* BaAuP (I4<sub>1</sub>md): DFT-PBEsol isotropic shear modulus μ (Hill approximation) 35.79 GPa, E<sub>VRH</sub> 91.50 GPa, C<sub>11</sub> 116.8 GPa, C<sub>12</sub> 37.36 GPa, C<sub>13</sub> 44.06 GPa, C<sub>33</sub> 137.8 GPa
* β-MoGe<sub>2</sub> (I4/mmm), +1.5% shear strain between [001] and [100]: hybrid DFT (HSE06) theoretical band gap E<sub>g</sub> 0.00 eV; vs measured: unstrained MoGe2 (phase not stated): band gap 0 eV (metallic, no gap)
* In<sub>2</sub>AsBi (I-42d): PET-MAD-S 1.6+D3(BJ) (machine-learned potential) isotropic shear modulus μ (Hill approximation) 21.43 GPa, E<sub>VRH</sub> 55.81 GPa, C<sub>11</sub> 64.67 GPa, C<sub>12</sub> 37.85 GPa, C<sub>13</sub> 38.12 GPa, C<sub>33</sub> 66.01 GPa
* ω-Ti: hybrid DFT (HSE06) cell volume per atom 16.9 Å³ per atom; vs measured: Ti (P63/mmc): volume 17.64 Å³/atom (diffraction)
* Mg<sub>2</sub>LaNbO<sub>6</sub> (I4/m): hybrid DFT (HSE06) formation energy per atom -2.51 eV per atom
* KS8 (I-4m2): DFT (r2SCAN) cell volume per atom 29.5 Å³ per atom
* Al<sub>2</sub>NP (P-4m2): r2SCAN+D3(BJ) static dielectric constant ε<sub>0</sub> 10.7
* Mg<sub>2</sub>Sc<sub>6</sub>C (Fm-3m): MS1 theoretical band gap E<sub>g</sub> 0.00 eV
* Li<sub>2</sub>CdGeS<sub>2</sub>Te<sub>2</sub> (Fmm2): hybrid DFT (HSE06) formation energy per atom -0.75 eV per atom
* LaCoSi (I4<sub>1</sub>md): DFT-PBEsol average DOS within approximately ±0.2 eV of the Fermi level 0.864 states/eV per atom
* HfGeP (P4/nmm): N12 theoretical band gap E<sub>g</sub> 0.00 eV
* Ti<sub>4</sub>TaC<sub>4</sub> (I4/m): hybrid DFT (HSE06) theoretical band gap E<sub>g</sub> 0.00 eV
* Ti<sub>3</sub>Zn<sub>2</sub>In (P4/mmm): SevenNet-0 (machine-learned potential) cell volume per atom 16.9 Å³ per atom
* TaPd<sub>2</sub>P<sub>2</sub> (P-3m1): PBEsol+DMFT largest screened d-shell local moment in the paramagnetic phase 0.012 μ_B, largest instantaneous d-electron local moment 0.786 μ_B, mass enhancement m*/m 1.020
* GeO2 (C2): hybrid DFT (HSE06) theoretical band gap E<sub>g</sub> 5.64 eV; vs measured: GeO2 (rutile, P42/mnm): band gap 4.68 eV
* MgCd4S3Te2 (R3m), on the lattice of MgZn4S3Te2: DFT-PBEsol theoretical band gap E<sub>g</sub> 0.23 eV